Computed values

formula, symmetry, case, method, result, experiment
cesium aluminum molybdate (CsAlMo2O8), P-3m1, -, HSE06, calculated lowest direct bandgap 5.587 eV, -
ordered GeS1.5Se0.5, Pm, -, HSE06, calculated lowest direct bandgap 1.022 eV; reciprocal of the direction-averaged inverse hole effective mass 0.472 m_e, -
2H-gallium(II) sulfide, -, "+2.25% [0001] uniaxial strain, lateral dimensions fixed", rev-vdW-DF2, calculated lowest direct bandgap 1.571 eV, "unstrained GaS (P63/mmc): smallest direct gap 2.8 eV (298 K, approximate one-photon absorption edge)"
tetradymite-type Bi2Te2Se, R-3m, -3% uniaxial strain along [1-100], r²SCAN+D3(BJ)-ATM, calculated lowest direct bandgap 0.631 eV, "unstrained Bi2Te2Se (kawazulite, rhombohedral tetradymite-type, R-3m): band gap 0.3 eV (single crystal, 295 K, infrared reflectance with Kramers-Kronig analysis)"